First-principles data

compound	space group	functional	E_form [eV atom⁻¹]	measured
AuCu3-type LuPt3	-	DFT (PBEsol)	-1.04	-
EuCd2P2	P-3m1	vdW-DF2	-0.59	-
D022 VPt3	-	MS2	-0.51	formation enthalpy -110 kJ/mol (direct synthesis calorimetry at 1473 K)
lanthanum nickel dicarbide (LaNiC2)	Amm2	PBE0	-0.31	-
Ba2GaSe4	P21/c	MS2	-1.56	-
RhAs3	Im-3	r²SCAN+D4	-0.50	-
CsCl-type YCu	-	DFT-LDA	-0.23	formation enthalpy -39 kJ/mol
tetragonal erbium(III) phosphate	-	LAK	-3.32	formation enthalpy -1985 kJ/mol (powder, 298 K, oxide-melt drop solution calorimetry)
titanium(III) oxide chloride (TiOCl)	Pmmn	MS2	-2.52	formation enthalpy -2.663 eV/atom (298 K)
σ-Ta2Al	P42/mnm	vdW-DF3-opt2	-0.24	formation enthalpy -34.2 kJ/mol (298 K, Knudsen effusion mass spectrometry)
Co2FeGa	Fm-3m	vdW-DF3-opt2	-0.21	formation enthalpy -103.2 kJ/mol (powder, 298 K, high-temperature direct synthesis calorimetry)
1T-titanium(IV) selenide	P-3m1	rVV10	-1.08	-
calcium diiodide (CaI2)	P-3m1	MACE-MPA-0 (a learned potential that was trained on PBE), at its own relaxed structure and not DFT's	-1.65	formation enthalpy -533.5 kJ/mol (single crystal, 298 K)
V2GeC MAX phase	-	RPBE	-0.46	-
zircon erbium vanadate	-	SCAN	-3.32	-
lithium hydride (LiH)	Fm-3m	r²SCAN+D3	-0.51	formation enthalpy -91 kJ/mol (NaCl type, 298 K)
PtS	P42/mmc	SCAN	-0.58	formation enthalpy -81.6 kJ/mol, or -0.423 eV/atom (cooperite)
B20 RuGe	P213	r²SCAN-L	-0.21	-
NaB3O5	P21/c	r²SCAN0	-2.60	formation enthalpy -2299.1 kJ/mol, or -2.6476 eV/atom (monoclinic, 298 K)
Ba2ZnV2O8	P21/c	DFT-LDA	-2.88	-
Cs2Cd3Te4	Ibam	LAK	-0.89	-
α-TeO2	P41212	vdW-DF-cx	-1.08	formation enthalpy -77.69 kcal/mol (298 K)
RhGa3	P42/mnm	AM05	-0.44	formation enthalpy -179.6 kJ/mol (powder, high-temperature direct synthesis calorimetry)
C15 HfCo2	Fd-3m	MS2	-0.35	formation enthalpy -118.2 kJ/mol (298 K, direct synthesis calorimetry)